Simulation summary

At the DFT (PBEsol) level, SrCaNH (Imma, no. 74) shows a calculated band gap of 1.35 eV.
According to PBEsol+DMFT, Mg_Zn in Ru2ZnAl3 (P4/mmm, no. 123) (site fraction 1/4) has a largest lasting moment of a d shell in the paramagnet of 0.053 μB and a largest instantaneous moment of a d shell of 1.364 μB.
At the BEEF-vdW level, Pb_Sn (site 6 of 8) in Au5Cu3Sn8 (P3m1, no. 156) (site fraction 1/24) (remark: doubtful: it includes the strain energy of another functional's geometry) shows a substitution energy of 0.28 eV.
According to HSEsol, a (100)-cut slab of SrScIn (≈7-Å-thick layer with the outermost In substituted by Mg, indices in the ordered crystal's lattice basis) has a calculated band gap of 0.00 eV.
At the HSE06 hybrid DFT level, the (100) face of HgZn2S3 (Imm2, no. 44) (5.8 Å thick layer) shows an ionization potential of 6.51 eV.
At the r2SCAN meta-GGA level, a (100)-cut slab of Zr2Co2Sn (≈11-Å-thick layer with the outermost Co substituted by Fe, indices in the ordered crystal's lattice basis) shows a net moment of 0.45 μB per atom.
According to DFT (PBEsol), Ru_Li^{0} in LiCa2RuO6 (P21/c, no. 14) (supercell of 40 atoms) (remark: doubtful) has a density of states within about 0.4 eV of the Fermi level of 0.413 states/eV per atom, a spin polarisation near the Fermi level of 50.60 %, a net spin moment of the cell of 4.992 μB and a largest spin moment on one atom of 1.218 μB.
According to AM05, Ir8ZnSn15 (F-43m, no. 216) has a density of states within about 0.4 eV of the Fermi level of 0.465 states/eV per atom.
Measurements on bulk Zr2Si (tetragonal, I4/mcm) find a band gap of 0 eV (metallic, no gap). According to HSEsol, the (10-10) face of dizirconium silicide (Zr2Si) (P-62m, no. 189) (19.0 Å thick layer) has a calculated band gap of 0.00 eV.
In the lab, FeSn (P6/mmm) shows a volume of 18.15 Å³/atom (diffraction). At the PET-OMat-S (machine-learned potential) level, iron monostannide (FeSn) (Cmmm, no. 65) shows a volume of 18.1 Å³ per atom.
At the PET-OMat-S (machine-learned potential) level, TiMo7N8 (P-6m2, no. 187) shows an elastic constant C44 of 212.5 GPa and a Poisson's ratio (Hill average) of 0.250.
According to r2SCAN meta-GGA, V_Mo^{0} in W2Mo2Ir3Pt (Pmm2, no. 25) (32 atoms per supercell, pure elements as reference) has a defect formation energy of 3.14 eV.
At the DFT (PBEsol) level, Co_Ni in Hf3NiSi3 (C2/m, no. 12) (site fraction 1/6) shows a density of states within about 0.4 eV of the Fermi level of 0.461 states/eV per atom.
At the N12 level, V_Au^{0} (next to 9 Au, 1 La and 4 Zn) in LaAu7Zn5 (C2, no. 5) (supercell of 26 atoms) shows a density of states within about 0.4 eV of the Fermi level of 0.395 states/eV per atom.
At the PET-OMAD-S (machine-learned potential) level, PtAg8 (I4/mmm, no. 139) shows a lowest optical phonon at the zone centre (negative if imaginary) of 92.86 cm⁻¹.
According to r2SCAN+rVV10, Pt_Ni in WNi3 (Pm-3n, no. 223) (8.33% Pt doping) has a density of states within about 0.4 eV of the Fermi level of 0.373 states/eV per atom.
According to DFT (PBEsol), a neutral H interstitial in Zr2O (P-31m) (27-atom cell) has a density of states within about 0.4 eV of the Fermi level of 0.439 states/eV per atom.
At the DFT (PBEsol) level, Y3PtZn2 (P-3m1, no. 164) shows an energy of formation of -0.65 eV per atom.
At the HSE06 hybrid DFT level, Ta3MoSi2 (Fmm2, no. 42) shows a calculated band gap of 0.00 eV.
In experiments on undoped Cu2ZnSiTe4 (tetragonal, I-42m), the band gap is 1.47 eV. At the GW (G₀W₀@r2SCAN) level, C_Si in stannite Cu2ZnSiTe4 (I-42m, no. 121) (site fraction 1/5) (remark: doubtful) shows a calculated widest gap near the Fermi level of 0.468 eV.
According to DFT (PBEsol), Hf7Ti5N16 (Pm) has a hole mass (harmonic mean over directions) of 0.806 m_e and a highest zone-centre vibration of the computed cell of 800.7 cm⁻¹.
At the DFT (PBEsol) level, the (11-20) face of YFeGe2 (R-3m, no. 166) (6.0 Å thick layer) (remark: not the ground state) shows a surface energy of 1.49 J/m².
As measured, Cu2HgSnS4 (I-42m) has a band gap of 0.9 eV (powder, diffuse reflectance). At the HISS level, stannite-type Cu2HgSnS4 shows a calculated widest gap near the Fermi level of 1.387 eV and a calculated gap between filled and empty levels of 1.387 eV.
At the DFT (PBEsol) level, the (001) face of Pt5P2 (C2/c, no. 15) (3.7 Å thick layer) shows a work function of 5.04 eV.
According to r2SCAN meta-GGA, P_S (next to 2 Cr and 1 Sb) in chromium antimony trisulfide (CrSbS3) (Pnma, no. 62) (site fraction 1/24) has a lattice constant a of 8.853 Å, a lattice constant b of 3.646 Å, a lattice constant c of 12.88 Å, a mean distance from the doped site to its 3 nearest neighbours of 2.519 Å and a change in volume per atom of -0.411 %.
In experiments on MnO (Fm-3m), the ordered moment is 5 μB (for Mn, neutron diffraction). At the HSE06 hybrid DFT level, manganese(II) oxide (MnO) (P-62m, no. 189) shows a largest spin moment on one atom of 4.477 μB.
According to r2SCAN meta-GGA, Hf_Sr in Sr4YSe5 (I4/m, no. 87) (site fraction 1/16) has a substitution energy of 3.75 eV.
At the DFT (PBEsol) level, the (001) face of trititanium aluminide (Ti3Al) (Pmmn, no. 59) (10.1 Å thick layer) shows a density of states within about 0.2 eV of the Fermi level of 1.211 states/eV per atom.
At the HSE06+D3(BJ) level, a two-dimensional crystal of MoReS3Se (Cm, no. 8) (2-layer-thick film) shows a calculated band gap of 0.00 eV.
According to DFT (PBEsol), In5As2Sb3 (C2/m) has a lattice constant a of 13.84 Å, a lattice constant b of 4.104 Å, a lattice constant c of 10.43 Å, a density of 7.096 g/cm³, a mean distance to the nearest neighbour of 2.868 Å and a β of the conventional cell of 120.7 °.
According to r2SCAN meta-GGA, Nb4Rh4AsP3 (Pm) has a volume of 14.5 Å³ per atom.
At the DFT (PBEsol) level, Sn_Al in LuAlB2O6 (R-3, no. 148) (site fraction 1/4) shows a substitution energy of 6.00 eV.